Computed values

We ran r2SCAN on LaY5Ag4 [P4/mmm, no. 123] and found that its electrons per atom (filled shells, La 5d) is 2.5, its band centre from the Fermi level (filled shells, La 5d) is -0.84 eV, its electrons per atom (filled shells, La 4f) is 0.1, its band centre from the Fermi level (filled shells, La 4f) is -0.45 eV, its electrons per atom (filled shells, Y 4d) is 2.1 and its band centre from the Fermi level (filled shells, Y 4d) is -1.65 eV.
When BaMg2MnSe4 [Cmcm, no. 63] is calculated with HSE06, the calculated band gap is 2.54 eV.
We ran r2SCAN+rVV10 on Ba4SbI3 [P2/c] and found that its energy of formation is -1.64 eV/atom.
We ran r2SCAN on MoRh2Ir [Amm2] and found that its interband ε2 (3 eV) is 39 and its interband ε2 (5 eV) is 9.4.
When V2Ni9Sn [P4/mmm, no. 123] is calculated with r2SCAN, the states at Fermi level with spin-orbit coupling is 0.69 per eV per atom.
When Ba2AgAl3Sn4 [P-4m2, no. 115] is calculated with r2SCAN, the interband ε2 (3 eV) is 18 and the interband ε2 (5 eV) is 4.9.
We ran r2SCAN on SrAgP [P-6m2, no. 187] and found that its nearest neighbours (Ag–P) is 2.52 Å and its nearest neighbours (Sr–P) is 3.31 Å.
When CdIn2Se4 [I-42m, no. 121] is calculated with HSE06, the calculated band gap is 1.66 eV. When CdIn2Se4 (P-42m) is measured, the band gap is 1.55 eV (photocurrent spectral response in a photoelectrochemical cell).
We ran HSE06 on CrCl2 [P2_1/c, no. 14] and found that its calculated band gap is 3.53 eV.
When Ag4SiP8 [I4_1/a, no. 88] is calculated with r2SCAN + spin-orbit coupling, the valence spin splitting is 0.00 meV, the valence spin splitting coefficient α is 0.00 eV Å, the conduction spin splitting is 0.00 meV and the conduction spin splitting coefficient α is 0.00 eV Å.
When Ba3Zn2Ga4 [P-6m2, no. 187] is calculated with r2SCAN, the bulk modulus is 39 GPa.
When LaScGa2 [Fm-3m] is calculated with r2SCAN, the reflectance (450 nm) is 53 %, the reflectance (550 nm) is 60 %, the reflectance (633 nm) is 62 % and the reflectance (650 nm) is 61 %.